Simulation summary

[DFT-PBEsol] Sr2ScNbO6 (space group P2_1/c): volume = 12.9 Å³/atom
[DFT (r2SCAN)] Hf4Co7Ge3Si3 (space group R3m), neutral Hf vacancy (12-fold site), 34-atom cell: mean outward shift of the defect site's first shell of neighbours = -0.070 Å, largest shift of a host atom = 0.188 Å
[hybrid DFT (HSE06)] BaSr2ZnF8 (space group P2/m), neutral missing F atom (v(F)) (3-fold site), 36-atom cell, from the pure elements (remark: doubtful: it includes the strain energy of another functional's geometry): formation energy = 5.58 eV
[DFT (r2SCAN)] Mg2ScNbO6 (space group R3), P-for-O substitution (P(O)) (site 1 of 2), 1 in 24: substitution energy = 8.13 eV
[optB86b-vdW] WMoSSe3 (space group P2_1/m), 2D slab, 2 layers: calculated smallest direct gap = 1.574 eV
[DFT-PBEsol] CoPtNi2Si5 (space group P3m1): formation energy = -0.46 eV/atom
[BEEF-vdW] chalcopyrite cadmium silicon diarsenide (space group I-42d), Sr-for-Cd substitution (Sr(Cd)), 1 in 8 (remark: doubtful: it includes the strain energy of another functional's geometry): substitution energy = -0.80 eV
[TM] wurtzite BeO (space group P63mc), In substituting for Be, 1 in 18 (remark: doubtful: the moment doesn't fit the electron count, so bands are partly filled on this k-mesh): calculated widest gap near the Fermi level = 4.184 eV, calculated gap between filled and empty levels = 0.000 eV; vs observed: undoped BeO (wurtzite, P63mc): band gap 10.6 eV
[DFT-PBEsol] Zr2Ta2WC5 (space group C2/m), Si substituting for C (next to 3 Ta and 3 Zr), 1 in 15: density of states within about 0.4 eV of the Fermi level = 0.281 states/eV per atom
[DFT (r2SCAN)] Fr2TlRhF6 (space group Fm-3m): formation energy = -2.39 eV/atom
[DFT (r2SCAN)] TiPd2Sn, (100) film, about 8 Å thick ({110} on the underlying tetragonal axes), with Rh for the outermost Pd (remark: doubtful): work function = 4.12 eV
[DFT-PBEsol] (111) CmPd3 surface (space group Pm-3m), 7.1 Å film (remark: not the ground state): surface energy = 1.49 J/m2
[rVV10] Hf2VSnS8 (space group P2/m): volume = 22.0 Å³/atom
[HISS] GdAuSn (space group P6_3mc): density of states within about 0.2 eV of the Fermi level = 0.111 states/eV per atom, spin polarisation near the Fermi level = 66.95 %, largest spin moment on one atom = 7.086 μB
[hybrid DFT (HSE06)] InGa3Al4As8 (space group C2): calculated widest gap near the Fermi level = 1.663 eV, calculated gap between filled and empty levels = 1.663 eV
[r2SCAN+rVV10] SnGeSTe (space group Pm), 2D slab, 2 layers: mean distance to the nearest neighbour = 2.633 Å, height between the outermost atoms = 19.81 Å, mean spacing of the layers = 11.24 Å
[hybrid DFT (HSE06)] (100) Ba3Pd2Ga2 surface (space group Immm), 6.5 Å film: density of states within about 0.2 eV of the Fermi level = 0.613 states/eV per atom
[hybrid DFT (HSE06)] (100) SrCoSi surface (space group P4/nmm), 3.9 Å film (remark: doubtful: it includes the strain energy of another functional's geometry): surface energy = 1.16 J/m2
[vdW-DF2] MgGa2 (space group Fd-3m), neutral missing Mg atom (v(Mg)), 48-atom cell (remark: doubtful): density of states within about 0.4 eV of the Fermi level = 0.546 states/eV per atom
[OFR2] (10-11) Mg4YCu2 surface (space group R-3m), 8.1 Å film: calculated band gap = 0.00 eV
[hybrid DFT (HSE06)] HfPtNiZn (space group I-4m2), Zr substituting for Hf, 1 in 8: density of states within about 0.4 eV of the Fermi level = 0.300 states/eV per atom
[DFT (r2SCAN)] Mg4NiCu (space group P4/mcc), Li-for-Mg substitution (Li(Mg)), 12.5% Li: lattice constant a = 6.264 Å, lattice constant c = 5.218 Å, mean distance from the doped site to its 4 nearest neighbours = 2.663 Å, change in volume per atom = -1.596 %
[hybrid DFT (HSE06)] NiPt, (001) thin film, about 8 Å thick, with Fe for the outermost Ni: net magnetic moment = 1.25 μB/atom
[DFT-PBEsol] In4S2Se3Te, neutral missing Se atom (v(Se)) (site 2 of 3) in a sheet, 20-atom cell, from the pure elements: formation energy = 1.36 eV
[DFT (r2SCAN)] (110) Pb6S5Te surface (space group P2/m), 3.7 Å film: electron affinity = 3.51 eV
[HISS] (10-10) Sc3Ir2In3 surface (space group P-62m), 19.2 Å film: calculated band gap = 0.00 eV
[HISS] (001) pyroxene CaZnGe2O6 surface, 10.5 Å film: calculated smallest direct gap = 5.410 eV
[hybrid DFT (HSE06)] (100) Zr5FePt2 surface (space group Pbam), 3.6 Å film: calculated band gap = 0.00 eV
[r2SCAN+rVV10] Ta4NbFe (space group C2/m): net magnetic moment = 0.09 μB/atom
[DFT (r2SCAN)] (10-11) AlB2-type zirconium boride surface (space group P6/mmm), 10.8 Å film: mean distance to the nearest neighbour = 2.026 Å, distance between the film's outermost nuclei = 9.124 Å, shortest distance between two atoms = 1.776 Å
[DFT (r2SCAN)] (10-10) Y2SnC surface (space group P6_3/mmc), 12.4 Å film: surface energy = 1.40 J/m2
[WC] CaBi2S4, neutral missing Bi atom (v(Bi)) in a sheet, 28-atom cell (remark: doubtful): ionization energy = 5.69 eV